Ti₂CSi (#44) by r²SCAN (remark: doubtful: the cells may differ in a second way, such as a distortion that only some of them made, so their differences needn't come from the stated change) => phonon-limited resistivity at 300 K 90.9 μΩ cm
Zn₂Cd₃Mg₃O₈ (#99) by optB88-vdW+U => computed band gap 0.28 eV
RhVTaTi (#216) by rSCAN => computed band gap 0.00 eV
InCu₂Sr₂Si (#99) by PBEsol => energy of formation -0.29 eV/atom
TaWSe2Te2 (P-6m2) by r²SCAN (remark: doubtful: it includes the strain energy of another functional's geometry) => energy of formation -0.40 eV/atom
scheelite zirconium germanate, ε_biax = +0.75% in the (001) plane by PET-MAD-S 1.6 (machine-learned potential) (remark: without LO-TO splitting) => top optical phonon 772 cm-1; vs experimental value: unstrained ZrGeO4 (I41/a): highest zone-centre phonon = 802 cm⁻¹ (powder, Raman spectroscopy)
Sn₃PbTe₃Se (#38) by PET-OMAD-S (machine-learned potential) => lowest optical phonon at the zone centre (negative if imaginary) -37.09 cm⁻¹
ordered Cs₀.₇₅Rb₁.₂₅Te (#6) by PET-OMAD-S (machine-learned potential) => lowest optical phonon at the zone centre (negative if imaginary) 17.29 cm⁻¹
LaPt4Zn (Cmmm) by MACE-MPA-0 (machine-learned potential) => shear modulus (Hill average) 49.89 GPa, Young's modulus (Hill average) 134.8 GPa, Poisson's ratio (Hill average) 0.351, longitudinal speed of sound in a polycrystal 3.857 km/s, transverse speed of sound in a polycrystal 1.849 km/s, elastic Debye temperature 233.3 K
GeSn₃S₇Se (#156) by HSE06 => computed band gap 0.80 eV
hexagonal lanthanum oxide (#164), uniaxial [11̄00] strain of +0.75% by HSE06 => volume 16.3 Å³/atom; vs experimental value: unstrained La2O3 (Ia-3): volume = 18.62 Å³/atom (diffraction)
Sr3Ca3SnS8 (R-3m), -3% uniaxial strain along [11-20] by r²SCAN => static permittivity 10.1
SnMgCuAgTe₄ (#82), uniaxial [001] strain of +2% by LDA => energy relative to the unstrained cell 1.252 meV/atom, uniaxial stress, positive in tension 0.633 GPa
TaWMo2N4 (Pmm2) by HSE06 (remark: doubtful: it includes the strain energy of another functional's geometry) => energy of formation -0.46 eV/atom
CoNb (#123) by MACE-MPA-0 (machine-learned potential) => highest zone-centre vibration of the computed cell 233.8 cm⁻¹
In₂TlMo₃Hf₆ (#65) by HSE06 => computed band gap 0.00 eV